DFT results

We ran LDA on tetragonal ordered Sn₀.₅Ge₀.₅Te in P4/mmm and found that its volume is 28.1 Å³/atom. When orthorhombic Cu₃Pt₂Co in Pmmm (+1% (001) biaxial strain) is calculated with PBEsol+DMFT, the largest lasting moment of a d shell in the paramagnet is 1.413 μB, the largest instantaneous moment of a d shell is 1.823 μB and the mass enhancement of the quasiparticles is 2.523. When rhombohedral ordered In₀.₄Ga₀.₆As₀.₆Sb₀.₄ in R3m is calculated with PET-OMat-S+D3(BJ) (machine-learned potential), the formation energy is -0.12 eV/atom. We ran SOGGA11 on Ruddlesden-Popper strontium orthotitanate in I4/mmm (+1.5% [110]/[001] shear strain) and found that its energy relative to the unstrained cell is 0.616 meV/atom and its shear stress is 0.904 GPa. We ran PBEsol on a two-dimensional crystal of aluminum monoselenide (ε_biax = +1% in plane) and found that its ionization energy is 5.86 eV. When tetragonal Sn₂PbSrO₆ in I-42m is calculated with r2SCANh, the calculated band gap is 3.00 eV. We ran HSE06+D3(BJ) on triclinic sulphur in P-1 (pressure: 1.5 GPa) and found that its calculated band gap is 3.15 eV. Experimentally, S (Fddd) at ambient pressure has a band gap of 2.5 eV. When Sc2Co3Ga in R-3m is calculated with r2SCAN, the volume is 13.9 Å³/atom. When rhombohedral MoCuF₆ in R-3 is calculated with r2SCAN, the formation energy is -2.38 eV/atom. When orthorhombic vanadium monotelluride in Cmcm (+2% (001) biaxial strain) is calculated with PBEsol+U, the largest spin moment on one atom is 2.437 μB. We ran r2SCAN on Si5C2Sn3 in Cm (at 10 GPa) and found that its lattice constant a is 13.14 Å, its lattice constant b is 3.194 Å, its lattice constant c is 9.696 Å, its density is 5.066 g/cm³, its mean distance to the nearest neighbour is 2.105 Å and its shortest distance from Si to its first shell of neighbours is 1.809 Å. We ran LDA on cubic Y₃SiC in Pm-3m and found that its density of states within about 0.2 eV of the Fermi level is 0.422 states/eV per atom. We ran LAK on TaRuFeIn in F-43m and found that its formation energy is -0.03 eV/atom. We ran r2SCAN on triclinic ordered CoAl₀.₅In₀.₅O₄ in P-1 (constrained to the Ir₂AlInO₈ lattice) and found that its mean distance to the nearest neighbour is 1.914 Å and its mean distance from the Co site to its 6 nearest neighbours is 1.913 Å. We ran LDA on trigonal VNaCs₂I₆ in P-3m1 (remark: doubtful: the average over energy may be far from the value at the Fermi level itself, and can even change the other way) and found that its density of states within about 0.2 eV of the Fermi level is 0.734 states/eV per atom. When SnTe2 in I4/mcm is calculated with MACE-MPA-0 (machine-learned potential), the volume is 32.3 Å³/atom. We ran PET-OMat-S (machine-learned potential) on monoclinic Zn₃Au₈ in C2/m and found that its volume is 17.1 Å³/atom. We ran r2SCANh on perovskite URbO₃ and found that its volume is 16.1 Å³/atom. In the lab, it shows a volume of 16.15 Å³/atom (diffraction). When tetragonal NiPt₃ in P4/mmm is calculated with AM05 (remark: doubtful: it includes the strain energy of another functional's geometry), the formation energy is -0.05 eV/atom. When orthorhombic PdNiNa₂Cs₂Se₄ in Pmm2 is calculated with PET-OMat-S (machine-learned potential) (remark: without LO-TO splitting), the highest zone-center phonon frequency is 255 cm-1. We ran rMS-RPBEl on cubic CrPbCs₂Cl₆ in Fm-3m (magnetic ordering: ferromagnetic) and found that its net magnetic moment is 0.40 μB/atom. We ran CAM-B3LYP on monoclinic AlScIn₂O₆ in C2/m and found that its calculated smallest direct gap is 6.392 eV. We ran PET-OMAD-S (machine-learned potential) on Sn6GeSi3 in R3m (+1.5% biaxial strain in the (0001) plane) and found that its energy relative to the unstrained cell is 3.602 meV/atom and its mean in-plane stress, positive in tension is 1.305 GPa. We ran BEEF-vdW on rhombohedral In₄BAs₃Sb₂ in R3m (+0.5% (11-20) biaxial strain) and found that its energy relative to the unstrained cell is 0.367 meV/atom and its mean in-plane stress, positive in tension is 0.440 GPa. When tetragonal Ni₃Pt₄Ir in I4/mmm is calculated with WC, the net magnetic moment is 0.27 μB/atom. When Ba3ZnP2O in P4/mmm is calculated with MACE-MPA-0 (machine-learned potential), the bulk modulus is 33 GPa. We ran PET-OMat-S (machine-learned potential) on Ni8Zn in I4/mmm and found that its volume is 11.0 Å³/atom. We ran PBEsol on monoclinic Cd₃Ag₂Au₄ in C2/m (remark: doubtful) and found that its density of states within about 0.2 eV of the Fermi level is 0.278 states/eV per atom. We ran r2SCAN+D3(BJ) on hexagonal Ti₃TaSe₆Te₂ in P-6m2 and found that its density of states within about 0.4 eV of the Fermi level is 0.621 states/eV per atom. We ran PBEsol on trigonal barium zincate in P3₁21 (uniaxial [0001] strain of +2%) and found that its calculated smallest direct gap is 2.369 eV. We ran r2SCAN on tetragonal BiZrEr in P4/nmm and found that its volume is 27.3 Å³/atom. When orthorhombic SnK₂As₂ in Ibam (uniaxial [010] strain of -0.8%) is calculated with HSE06, the calculated smallest direct gap is 1.791 eV, the energy relative to the unstrained cell is 0.181 meV/atom and the uniaxial stress, positive in tension is -0.200 GPa.